crystal  symmetry  case  experiment  functional  remark  result
Y2Sc3InN6  Pm  -  -  HSE06  -  computed largest eigenvalue gap in the neighborhood of the Fermi level 1.461 eV; computed electronic gap between occupied and empty levels 1.461 eV
Cd6ZnTe7  R3m  -  -  HISS+SOC  -  computed largest eigenvalue gap in the neighborhood of the Fermi level 1.629 eV; computed electronic gap between occupied and empty levels 1.629 eV
wurtzite boron phosphide  -  substitutional Cr impurity at the B site (CrB), 1 of 36 replaced  undoped BP (F-43m): band gap 2.0 eV (300 K)  DD-r2SCANH  -  computed largest eigenvalue gap in the neighborhood of the Fermi level 0.330 eV; computed electronic gap between occupied and empty levels 0.000 eV; total spin moment ms of the cell 3 Bohr magnetons; largest local spin magnetic moment μ_spin 2.933 Bohr magnetons
spinel nickel germanate  -  substitutional Sb impurity at the Ni site (SbNi), 1 of 8 replaced  -  HSE06  doubtful: the moment doesn't fit the electron count, so bands are partly filled on this k-mesh  computed largest eigenvalue gap in the neighborhood of the Fermi level 1.864 eV; computed electronic gap between occupied and empty levels 0.000 eV; total spin moment ms of the cell 13.25 Bohr magnetons; largest local spin magnetic moment μ_spin 1.687 Bohr magnetons
copper metasilicate (CuSiO3)  Pmma  -  CuSiO3 (dehydrated dioptase, R-3): band gap 3.52 eV (powder, 300 K, UV-VIS reflectance)  r2SCAN+D3(BJ)  not the ground state  computed largest eigenvalue gap in the neighborhood of the Fermi level 1.440 eV; computed electronic gap between occupied and empty levels 1.391 eV
AgCuGa2Se2Te2  C2  -  -  HSE06  -  computed largest eigenvalue gap in the neighborhood of the Fermi level 1.256 eV; computed electronic gap between occupied and empty levels 1.256 eV
ordered InP0.5Sb0.5  Pm  neutral Sb self-interstitial (Sb_i), supercell of 24 atoms  -  HSE06  -  computed largest eigenvalue gap in the neighborhood of the Fermi level 0.233 eV; computed electronic gap between occupied and empty levels 0.000 eV
ordered In0.5Ga0.375Al0.125P  Cm  -  -  LDA  -  computed largest eigenvalue gap in the neighborhood of the Fermi level 0.662 eV; computed electronic gap between occupied and empty levels 0.662 eV
InRhF6  C2/m  -  -  LAK  -  computed largest eigenvalue gap in the neighborhood of the Fermi level 2.402 eV; computed electronic gap between occupied and empty levels 2.402 eV
Ga2AlP2As  P3m1  neutral Al vacancy defect (VAl) (next to 1 As and 3 P), supercell of 36 atoms  -  HSE06  doubtful: the moment doesn't fit the electron count, so bands are partly filled on this k-mesh  computed largest eigenvalue gap in the neighborhood of the Fermi level 1.085 eV; computed electronic gap between occupied and empty levels 0.000 eV; total spin moment ms of the cell 2 Bohr magnetons; largest local spin magnetic moment μ_spin 0.273 Bohr magnetons
MgS  F-43m  -  -  HSE06  -  computed largest eigenvalue gap in the neighborhood of the Fermi level 4.564 eV; computed electronic gap between occupied and empty levels 4.564 eV
ordered ZnS0.6Se0.4  R3m  -  -  GGA-PBEsol  -  computed largest eigenvalue gap in the neighborhood of the Fermi level 1.395 eV; computed electronic gap between occupied and empty levels 1.395 eV
Cd3Se2Te  I-4m2  -  -  GGA-PBEsol  -  computed largest eigenvalue gap in the neighborhood of the Fermi level 0.395 eV; computed electronic gap between occupied and empty levels 0.395 eV
ordered ZnS0.5Se0.25Te0.25  I-4  neutral interstitial Li atom (Li_i), supercell of 32 atoms  -  HSE06  -  computed largest eigenvalue gap in the neighborhood of the Fermi level 2.462 eV; computed electronic gap between occupied and empty levels 0.000 eV
cadmium diphosphide (CdP2)  Pna2_1  substitutional Li impurity at the Cd site (LiCd), 1 of 8 replaced  undoped CdP2 (phase not stated): band gap 1.93 eV (approximate)  GGA-PBEsol  -  computed largest eigenvalue gap in the neighborhood of the Fermi level 1.324 eV; computed electronic gap between occupied and empty levels 0.000 eV
BaSi2TeO8  C2/m  substitutional Bi impurity at the Si site (BiSi), 1 of 6 replaced  -  GGA-PBEsol  doubtful  computed largest eigenvalue gap in the neighborhood of the Fermi level 1.463 eV
ordered BeSn0.5Ge0.5As2  I-4  -  -  HISS  -  computed largest eigenvalue gap in the neighborhood of the Fermi level 1.639 eV; computed electronic gap between occupied and empty levels 1.639 eV
Na2ZrTeO6  R-3  substitutional vanadium impurity at the Zr site, 1 of 4 replaced  -  r²SCAN  -  computed largest eigenvalue gap in the neighborhood of the Fermi level 1.546 eV; computed electronic gap between occupied and empty levels 0.000 eV
CdZn5S2Se4  P3m1  neutral S vacancy defect (VS) (next to 3 Cd and 1 Zn), supercell of 36 atoms  -  HSE06  -  computed largest eigenvalue gap in the neighborhood of the Fermi level 2.310 eV; computed electronic gap between occupied and empty levels 2.310 eV
CsCaSbCl6  P312  neutral interstitial O atom (O_i), supercell of 27 atoms  -  MS-B86bl  -  computed largest eigenvalue gap in the neighborhood of the Fermi level 3.074 eV; computed electronic gap between occupied and empty levels 3.074 eV
cesium carbonate (Cs2CO3)  P2_1/c  substitutional N impurity at the O site (NO) (site 1 of 3), 1 of 12 replaced  -  HSE06  doubtful  computed largest eigenvalue gap in the neighborhood of the Fermi level 3.556 eV
ilmenite-type CuVO3  R-3  -  -  HSE06  -  computed largest eigenvalue gap in the neighborhood of the Fermi level 1.736 eV; computed electronic gap between occupied and empty levels 1.736 eV
boron monoselenide (BSe)  -  substitutional Ga impurity at the B site (GaB) in a sheet, 1 of 32 replaced  -  HSE06  -  computed largest eigenvalue gap in the neighborhood of the Fermi level 3.699 eV; computed electronic gap between occupied and empty levels 3.699 eV
LaZr2NbO8  I-4  neutral Nb-on-Zr antisite (4-fold site), 24-atom cell  -  HSE06  -  computed largest eigenvalue gap in the neighborhood of the Fermi level 3.506 eV; computed electronic gap between occupied and empty levels 0.652 eV; total spin moment ms of the cell 1 Bohr magnetons; largest local spin magnetic moment μ_spin 0.367 Bohr magnetons
ordered Y3Ta0.5Nb0.5O7  C2/m  neutral Y vacancy defect (VY) (site 3 of 3), supercell of 44 atoms  -  r²SCAN  -  computed largest eigenvalue gap in the neighborhood of the Fermi level 2.429 eV; computed electronic gap between occupied and empty levels 0.738 eV
In2Al2NP3  Pmm2  -  -  PBE0  -  computed largest eigenvalue gap in the neighborhood of the Fermi level 1.463 eV; computed electronic gap between occupied and empty levels 1.463 eV
Sn2TiO4  P42/mbc  -  band gap 1.5 eV (powder, surface photovoltage spectroscopy)  PBE0-1/3  -  computed largest eigenvalue gap in the neighborhood of the Fermi level 3.249 eV; computed electronic gap between occupied and empty levels 3.249 eV
Bi3InSb2Te9  -  neutral Te vacancy (site 7 of 9) in a sheet, 30-atom cell  -  HSE06  -  computed largest eigenvalue gap in the neighborhood of the Fermi level 0.622 eV; computed electronic gap between occupied and empty levels 0.622 eV
MgSiO3 post-perovskite  Cmcm  Cd substituting for Mg, 1 in 6  undoped MgSiO3 (enstatite, Pbca): band gap 8.8 eV (300 K, normal-incidence specular reflectance)  revPBE0  -  computed largest eigenvalue gap in the neighborhood of the Fermi level 7.064 eV; computed electronic gap between occupied and empty levels 7.064 eV
Ba2V3O9  P2_1  -  -  r2SCAN0  doubtful  computed largest eigenvalue gap in the neighborhood of the Fermi level 4.106 eV
ordered CdS0.2Te0.8  I-4m2  neutral Te self-interstitial (Te_i), supercell of 30 atoms  -  HSE06  -  computed largest eigenvalue gap in the neighborhood of the Fermi level 1.177 eV; computed electronic gap between occupied and empty levels 1.177 eV
FrOsF6  R-3  neutral F vacancy, 24-atom cell  -  DD-r2SCANH  -  computed largest eigenvalue gap in the neighborhood of the Fermi level 5.636 eV; computed electronic gap between occupied and empty levels 5.636 eV; total spin moment ms of the cell 10 Bohr magnetons; largest local spin magnetic moment μ_spin 2.301 Bohr magnetons